Task: estimate the PET-OMat-S+D3(BJ) (machine-learned potential) result for Li2ZrN2 [P-3m1] (-1.5% uniaxial strain along [11-20]).
Answer: V/N 10 Å³ per atom

Task: estimate the r2SCAN+rVV10 result for cubic diamond (C).
Answer: V/N 6 Å³ per atom
As measured, C (Fd-3m) has a volume of 5.67 Å³/atom (303 K, diffraction).